Within DD-RSH-CAM, C₁₀H₄N₄S₄ [P2₁/c] (pressurized to 2 GPa) is found to have a theoretical lowest direct band-gap energy E_dir of 3.115 eV. When C10H4N4S4 (P21/c) at ambient pressure is measured, the optical gap is 2.61 eV (powder, diffuse reflectance).

Within EV93, silicon carbide [P3m1] (uniaxially strained by +2% along [1-100]) is found to have a theoretical lowest direct band-gap energy E_dir of 2.949 eV. Experimentally, unstrained SiC (cubic, F-43m) has a smallest direct gap of 6.0 eV (300 K).

C₆H₃F₃ [C2/c] (pressurized to 1 GPa) was studied in MN12-SX, where its theoretical lowest direct band-gap energy E_dir equals 5.666 eV.

Within DFT-LDA, α-strontium aluminate (biaxial ε∥ = -0.5%, (010) plane) is found to have a theoretical lowest direct band-gap energy E_dir of 4.246 eV. Experimentally, unstrained SrAl2O4 (P21) has a band gap of 6.5 eV.